Calculated properties

Crystal, Space group, Method, Result, experimental value
orthorhombic SrB2S4, Cccm, DD-RSH-CAM, calculated band-gap energy 4.07 eV, -
monoclinic AgSi2As3, Cc, r²SCAN, crystallographic density Dx 4.840 g cm⁻³; mean nearest-neighbor separation 2.375 angstrom; a 6.856 angstrom; cell parameter along the b axis 12.05 angstrom; c-axis lattice parameter 6.785 angstrom; conventional unit-cell parameter β 107.8 degrees, -
orthorhombic Al3B4P5As2, Imm2, r²SCAN, formation energy from the elements -0.31 eV/atom, -
NaCl-type NpSb, -, r²SCAN, V/N 30.9 Å³ per atom, volume 30.58 Å³/atom (diffraction)